First-principles data

We ran PBE+D3(BJ) on wurtzite ZnO (P63mc) (+2.4% biaxial strain in the (0001) plane) and found that its conduction-band effective mass is 0.16 m_e. Measurements on unstrained ZnO (hexagonal (C6v), P63mc) find an electron mass of 0.28 m_e (single crystal). We ran PBEsol+D3 on cristobalite-type BPO4 (I-4) (+3% biaxial strain in the (100) plane, other dimensions held) and found that its conduction-band effective mass is 1.23 m_e. We ran revTPSS on rock salt strontium sulfide (No. 225) and found that its conduction-band effective mass is 0.40 m_e. We ran GLLB-SC on tetragonal HfSnS4 (No. 82) and found that its conduction-band effective mass is 0.62 m_e. When Ga2InN3 (I-4m2) is calculated with LDA, the conduction-band effective mass is 0.11 m_e. When tetragonal GaAlSb2 (No. 115) (-1.2% biaxial strain in the (001) plane) is calculated with rSCAN, the conduction-band effective mass is 0.13 m_e. When trigonal TiSiC2 (No. 156) (+0.75% uniaxial strain along [11-20]) is calculated with PBEsol (remark: doubtful), the conduction-band effective mass is 0.25 m_e. We ran TPSS on tetragonal MgZn2Se3 (No. 119) and found that its conduction-band effective mass is 0.14 m_e. When trigonal lithium zirconium nitride (No. 164) is calculated with PBEsol, the conduction-band effective mass is 0.71 m_e. When tetragonal In2AlP2As (No. 119) is calculated with LAK, the conduction-band effective mass is 0.15 m_e. We ran WC on tetragonal BaAgTeF (No. 129) and found that its conduction-band effective mass is 0.25 m_e. When BeZn2S3 (P3m1) (+2% biaxial strain in the (10-10) plane) is calculated with PBEsol, the conduction-band effective mass is 0.21 m_e. We ran PW91 on tetragonal bismuth oxyselenide (No. 139) (+2.25% biaxial strain in the (001) plane) (remark: doubtful: the gap is so narrow that the bands may be inverted) and found that its conduction-band effective mass is 0.15 m_e. Experimentally, unstrained Bi2O2Se (body-centred tetragonal, I4/mmm) has an electron mass of 0.14 m_e (single crystal, in the basal plane, 10 K, ARPES). When rhombohedral germanium carbide (No. 166) is calculated with PBEsol, the conduction-band effective mass is 0.30 m_e. We ran PBE on antifluorite potassium telluride and found that its conduction-band effective mass is 0.30 m_e. We ran r2SCAN on KTaO3 (Pm-3m) (-2.4% biaxial strain in the (001) plane) and found that its conduction-band effective mass is 0.40 m_e. In the lab, KTaO3 (Pm-3m) shows an electron mass of 0.5 m_e (density-of-states, degenerate n-type, Schottky barrier tunnelling).